First-principles data

PbCdSc₄ (#187); MS2; density of states within about 0.2 eV of the Fermi level 1.266 states/eV per atom
fluorite-type nickel disilicide; GGA-PBE; density of states within about 0.2 eV of the Fermi level 0.304 states/eV per atom; mean Fermi velocity 6.869 10⁵ m/s
VFeAs₂ (#31); GGA-PBEsol; density of states within about 0.2 eV of the Fermi level 0.797 states/eV per atom; spin polarisation near the Fermi level 2.01 %; largest spin moment on one atom 1.763 μB
NbSrO₂Te (#123); DFT-LDA; density of states within about 0.2 eV of the Fermi level 0.404 states/eV per atom; shear modulus (Hill average) 44.37 GPa; Young's modulus (Hill average) 117.6 GPa; elastic constant C11 270.2 GPa; elastic constant C12 131.2 GPa; elastic constant C13 24.47 GPa
GeSb₂Se₄ (#166); GGA-PBE (remark: doubtful); density of states within about 0.2 eV of the Fermi level 0.346 states/eV per atom
AlB2-type scandium diboride (#191); GGA-PBEsol; density of states within about 0.2 eV of the Fermi level 0.306 states/eV per atom; mean Fermi velocity 6.069 10⁵ m/s
rock-salt titanium(III) nitride; WC; density of states within about 0.2 eV of the Fermi level 0.411 states/eV per atom; mean Fermi velocity 7.197 10⁵ m/s
L11 NiCu (R-3m), at 1.5 GPa; r2SCAN+rVV10 (remark: doubtful); density of states within about 0.2 eV of the Fermi level 0.742 states/eV per atom; spin polarisation near the Fermi level -42.42 %
In₂Ni₃PBr (#160), biaxial ε_∥ = -2%, (0001) plane; r2SCAN meta-GGA; density of states within about 0.2 eV of the Fermi level 0.442 states/eV per atom
PdTiTe₄ (#164), lattice parameters set to HfPdTe₄ values; DFT-LDA; density of states within about 0.2 eV of the Fermi level 0.543 states/eV per atom
Cs2NbF6 (P-3m1); revTPSS; density of states within about 0.2 eV of the Fermi level 1.141 states/eV per atom
GaNb₃ (#221); GGA-PBEsol; density of states within about 0.2 eV of the Fermi level 1.176 states/eV per atom
cobalt monoaluminide (#221), lattice parameters set to IrAl values; GGA-PBEsol; density of states within about 0.2 eV of the Fermi level 0.600 states/eV per atom; mean Fermi velocity 2.660 10⁵ m/s; largest spin moment on one atom 0.000 μB
CsCl-type ZnAg, biaxial ε_∥ = -2.25%, (001) plane; GGA-PBEsol; density of states within about 0.2 eV of the Fermi level 0.240 states/eV per atom; mean Fermi velocity 14.74 10⁵ m/s; mean in-plane stress, positive in tension -0.586 GPa
Sn₃Ba₃SiGe₂ (#155); SCAN; density of states within about 0.2 eV of the Fermi level 0.441 states/eV per atom
IrLaGe (#109); GGA-PBE; density of states within about 0.2 eV of the Fermi level 0.524 states/eV per atom
TaTi₂C₂N (#107); WC; density of states within about 0.2 eV of the Fermi level 0.338 states/eV per atom
In₃Ag₃Au₂ (#25), uniaxial [100] strain of -1.5%; GGA-PBEsol; density of states within about 0.2 eV of the Fermi level 0.266 states/eV per atom; uniaxial stress, positive in tension -1.000 GPa
NbWP₂Br₂ (#187), biaxial ε_∥ = -1.6%, (0001) plane; r2SCAN+rVV10; density of states within about 0.2 eV of the Fermi level 0.692 states/eV per atom
InNiCo (#156), lattice parameters set to CoNiGe values; GGA-PBEsol; density of states within about 0.2 eV of the Fermi level 0.934 states/eV per atom
Sn₂Ge₅Pb (#156); GGA-PBE; density of states within about 0.2 eV of the Fermi level 0.233 states/eV per atom
CuFeOS (P3m1); GGA-PBE (remark: not the ground state); density of states within about 0.2 eV of the Fermi level 0.645 states/eV per atom; mean Fermi velocity 1.812 10⁵ m/s; spin polarisation near the Fermi level -47.36 %; largest spin moment on one atom 3.322 μB
Co₃Hf₃GeSi₂ (#174); DFT-LDA; density of states within about 0.2 eV of the Fermi level 0.676 states/eV per atom; largest spin moment on one atom 0.000 μB
tungsten(VI) sulfide (#221); GGA-PBEsol; density of states within about 0.2 eV of the Fermi level 0.627 states/eV per atom; mean Fermi velocity 5.487 10⁵ m/s; energy relative to the P6/mmm structure 34.43 meV/atom
Pt₂PAsSe₆ (#8), lattice parameters set to Ni₂PAsSe₆ values; rev-vdW-DF2; density of states within about 0.2 eV of the Fermi level 0.515 states/eV per atom
MnP-type PtGe (Pnma), +2% uniaxial strain along [010]; GGA-PBEsol; density of states within about 0.2 eV of the Fermi level 0.283 states/eV per atom; energy relative to the unstrained cell 2.276 meV/atom; uniaxial stress, positive in tension 1.964 GPa
PdCo (#187), uniaxial [0001] strain of +0.75%; r2SCAN meta-GGA; density of states within about 0.2 eV of the Fermi level 0.948 states/eV per atom; mean Fermi velocity 3.637 10⁵ m/s; spin polarisation near the Fermi level -73.61 %; largest spin moment on one atom 2.115 μB; energy relative to the unstrained cell 0.652 meV/atom; uniaxial stress, positive in tension 2.072 GPa [experiment: unstrained Co0.5Pd0.5 (alloy, Fm-3m): ordered moment = 1.97 μB (for Co, magnetic diffuse neutron scattering)]
TiW (R3); rSCAN; density of states within about 0.2 eV of the Fermi level 0.799 states/eV per atom
SnAuLi₂ (#216), biaxial ε_∥ = -1.2%, (111) plane; revTPSS; density of states within about 0.2 eV of the Fermi level 0.247 states/eV per atom; mean Fermi velocity 10.70 10⁵ m/s
WTaTi (#74), uniaxial [001] strain of -3.6%; GGA-PBEsol; density of states within about 0.2 eV of the Fermi level 0.906 states/eV per atom; energy relative to the unstrained cell 13.45 meV/atom; uniaxial stress, positive in tension -7.190 GPa
LiHgB2C2 (P-3m1), at 8 GPa; DFT-LDA; density of states within about 0.2 eV of the Fermi level 0.243 states/eV per atom
PtIrMoW (#25), uniaxial [001] strain of -1%; GGA-PBE; density of states within about 0.2 eV of the Fermi level 0.523 states/eV per atom; mean Fermi velocity 5.169 10⁵ m/s; energy relative to the unstrained cell 2.200 meV/atom; uniaxial stress, positive in tension -4.854 GPa